1. CaSe2 in Pna21: HSE calculated smallest direct gap 2.304 eV, hole mass (harmonic mean over directions) 0.482 m_e
2. BaSr3Zr4O12 in P-42m, +1% biaxial strain in the (001) plane: PBE0 calculated smallest direct gap 5.822 eV
3. Al8As3Sb5 in R3m: vdW-DF2 calculated smallest direct gap 0.642 eV
4. MgCdSi2As4 in I-4, No. 82: PBEsol+D3(BJ) calculated smallest direct gap 1.105 eV
5. Cs3MoO3H3 in R3, No. 146, +2% [1-100] uniaxial strain: WC (remark: doubtful: the cells may differ in a second way, such as a distortion that only some of them made, so their differences needn't come from the stated change) calculated smallest direct gap 2.825 eV
6. CH4N2O in P-421m, No. 113, under 3 GPa: HSE06+D3(BJ) calculated smallest direct gap 6.821 eV, hole mass (harmonic mean over directions) 4.068 m_e; vs experiment: CH4N2O (P-421m) at ambient pressure: optical gap = 6.18 eV (optical data)
7. AgSbS2 in Pnma, No. 62, +1% (010) biaxial strain, out-of-plane dimension fixed: OFR2 calculated smallest direct gap 1.232 eV; vs experiment: unstrained AgSbS2 (miargyrite, monoclinic, Cc): band gap = 1.72 eV (powder, diffuse reflectance spectroscopy)
8. BaSiV2O8 in P-3m1, No. 164: TASK calculated smallest direct gap 3.608 eV
9. Mg3HgZnS5 in R3m, No. 160: mBEEF calculated smallest direct gap 1.837 eV
10. antiperovskite Sr3GeO in Pnma, No. 62, +1.2% [010] uniaxial strain: GW (G₀W₀@r2SCAN) (remark: doubtful: the k-mesh, or the interpolation on it, may be too coarse) calculated smallest direct gap 0.870 eV
11. ordered In0.75Ga0.25P in I-42m, No. 121, lattice parameters set to In3GaAs4 values: r2SCAN0 calculated smallest direct gap 1.724 eV; vs experiment: In0.75Ga0.25P (P63mc): band gap = 1.6 eV (nanostructure, 10 K, photoluminescence assigned to band-to-band emission)
12. CsNaOsO4 in I-4, No. 82, +2% [001] uniaxial strain: GGA-PBEsol calculated smallest direct gap 1.202 eV
13. AgGaTe2 in I-42d, No. 122, under 0.5 GPa: HSE calculated smallest direct gap 1.226 eV; vs experiment: AgGaTe2 (chalcopyrite, I-42d) at ambient pressure: band gap = 1.32 eV (300 K)
14. CaTiF6 in Fm-3m, No. 225: HSE calculated smallest direct gap 6.994 eV
15. Ti3Ni3PtBi4 in Cm: GW (G₀W₀@r2SCAN) calculated smallest direct gap 1.071 eV
16. Ca2GeS3 in C2/c: HSE03 calculated smallest direct gap 2.783 eV, median energy of the optical transitions 5.401 eV